revPBE gives a (110) surface slab of ZrSi$_{2}$ (approximately 7 Å thick) a work function Φ of 3.01 eV.

As measured, bulk NiSi (Pnma) has a band gap of 0 eV (a metal, no gap). r²SCAN predicts that a NiSi(1 0 0) slab (Pmmn, orthorhombic) (slab thickness = 10.4 Å) has a computed VBM–CBM gap of 0.00 eV.

TPSS gives Mg2Ga3AlO8 (Imm2) a computed widest gap in the density of states around E$_{F}$ of 3.462 eV and a computed gap between the highest occupied and lowest unoccupied levels of 3.462 eV.

GGA-PBE gives a RhCo(11$\bar{2}$0) slab (P$\bar{6}$m2, hexagonal) (slab thickness = 7.8 Å) a computed VBM–CBM gap of 0.00 eV.

HSE06@PBE predicts that W$_{2}$S$_{3}$Se (P3m1, trigonal) has a computed widest gap in the density of states around E$_{F}$ of 1.321 eV and a computed gap between the highest occupied and lowest unoccupied levels of 1.321 eV.

GGA-PBEsol predicts that CdZnSe$_{2}$ (Pmc2$_{1}$, orthorhombic) has an atomic volume of 25.0 Å3/atom.

GGA-PBEsol gives a (001) surface slab of CdO (thickness ~12 Å, Mg replacing the outermost Cd atoms) a mean nearest-neighbour distance of 2.190 Å, a geometric thickness (center to center of the outermost atoms) of 9.155 Å and a substituent–host NN distance in the slab of 2.052 Å.

r2SCAN+rVV10 predicts that PtTe (R$\bar{3}$m, rhombohedral) has a DOS within ~0.4 eV of E$_{F}$ of 0.443 states/eV per atom.

GGA-PBEsol gives a Sn$_{3}$Se$_{2}$Te(1 0 0) slab (Immm, orthorhombic) (slab thickness = 6.5 Å) a computed VBM–CBM gap of 0.00 eV.

PBE+rVV10L gives a neutral V$_{Ta}$ center in TaMoSSe$_{3}$ (P3m1, trigonal) (24-atom simulation cell, with respect to the elemental phases) (remark: doubtful: it includes the strain energy of another functional's geometry) an energy of formation of 3.56 eV.

GGA-PBEsol gives a neutral V$_{O}$ center (next to 2 Zr) in Ba$_{2}$ZrTiO$_{6}$ (P4mm, tetragonal) (30-atom simulation cell, with respect to the elemental phases) an energy of formation of 6.67 eV.

GGA-PBEsol gives a ZrTiN$_{2}$(0 1 0) slab (C2/m, monoclinic) (slab thickness = 4.7 Å) a mean nearest-neighbour distance of 2.101 Å, a separation of the film's two opposite outermost atomic planes of 3.019 Å and a smallest interatomic separation of 2.023 Å.

GGA-PBEsol gives a Si$_{3}$C$_{2}$Ge(11$\bar{2}$0) slab (P3m1, trigonal) (slab thickness = 4.9 Å) a work function Φ of 4.50 eV.

GGA-PBE gives a Heusler TiFe$_{2}$Sn(1 1 0) slab (slab thickness = 6.3 Å) (remark: doubtful: it includes the strain energy of another functional's geometry) a γ$_{surf}$ of 2.03 J/m².

GGA-PBEsol gives a sheet of GaSe an electron affinity of 4.09 eV.

PBE+D4 gives an AlN(10$\bar{1}$0) slab (slab thickness = 10.8 Å) (remark: doubtful: it includes the strain energy of another functional's geometry) a γ$_{surf}$ of 2.53 J/m².

r²SCAN predicts that Mn substituting for Si in Ge6SiC (P3m1) (1 in 4) (remark: doubtful: it includes the strain energy of another functional's geometry) has a substitutional energy of 1.36 eV.

PBE+D3(BJ) gives a Sb$_{Te}$ center in t-Te (dopant: Sb, 11.1%) a lattice parameter a of 4.247 Å, a lattice parameter c of 5.848 Å and a per-atom volume change ΔV/V$_{0}$ of -2.925 %.

r²SCAN predicts that a neutral S vacancy (site 3 of 3) in Na2Cu4S3 (C2/m) (36-atom cell) has an average outward relaxation of the first-neighbor shell around the defect of -0.052 Å and a maximum change in position of a host atom of 0.256 Å.

PET-OMat-S (machine-learned potential) predicts that a TiAl(1 0 0) slab (P4/nmm, tetragonal) (slab thickness = 7.0 Å) has a γ$_{surf}$ of 1.56 J/m².

HSE gives a two-dimensional crystal of CdI2-type SnSe$_{2}$ (2-layer slab) a VBM depth below vacuum of 6.46 eV.

DFT-LDA predicts that a MgAg(11$\bar{2}$0) slab (R$\bar{3}$m, rhombohedral) (slab thickness = 8.9 Å) has a DOS within ~0.2 eV of E$_{F}$ of 0.368 states/eV per atom.

Experimentally, NbC (Fm-3m) has a mean surface energy of 2.35 J/m². GGA-PBE gives a B1 NbC(0 0 1) slab (slab thickness = 13.4 Å) a γ$_{surf}$ of 1.35 J/m².

r²SCAN gives a neutral Ag-on-Rb antisite (site 2 of 2) in Rb4AgFeF8 (C2/m) (28-atom cell) (remark: not the ground state; doubtful: the moment doesn't fit the electron count, so bands are partly filled on this k-mesh) a total magnetic moment per cell of 9.809 μ_B and a highest spin magnetic moment among all atomic sites of 3.935 μ_B.

GGA-PBE gives GaAl$_{3}$As$_{2}$SbP (Pm, monoclinic) a computed VBM–CBM gap of 0.66 eV.

Experiment gives CdSe0.6Te0.4 (hexagonal, P63mc) a band gap of 1.55 eV (film, optical absorption). GGA-PBE predicts that a Cd$_{5}$Se$_{3}$Te$_{2}$(1 0 0) slab (Imm2, orthorhombic) (slab thickness = 4.5 Å) has a computed direct gap E$_{g}$,dir of 1.902 eV.

Measurements on CaCO3 (R-3c) find a static permittivity of 8 (calcite, typical rounded value, at MHz to GHz). PBE+U predicts that calcite CaCO$_{3}$ (R$\bar{3}$c, rhombohedral) has a total (electronic + ionic) dielectric constant of 8.5.

HSE06@PBE gives In$_{5}$Ga$_{2}$AlP$_{8}$ (Pm, monoclinic) a computed VBM–CBM gap of 1.67 eV.

r²SCAN gives PaPt$_{3}$ (P6$_{3}$/mmc, hexagonal) a DOS within ~0.2 eV of E$_{F}$ of 0.419 states/eV per atom.

In the lab, ZrO2 (P21/c) shows a formation enthalpy of -1101 kJ/mol (at 298.15 K). r²SCAN predicts that m-ZrO$_{2}$ (remark: doubtful: it includes the strain energy of another functional's geometry) has an E$_{f}$ of -3.74 eV/atom.

HSE predicts that a Li$_{2}$SnN$_{2}$(11$\bar{2}$0) slab (P$\bar{3}$m1, trigonal) (slab thickness = 4.9 Å) has a computed VBM–CBM gap of 1.49 eV.

GGA-PBE predicts that a Ga$_{3}$InN$_{4}$(0 1 0) slab (Cm, monoclinic) (slab thickness = 5.0 Å) has a γ$_{surf}$ of 1.49 J/m².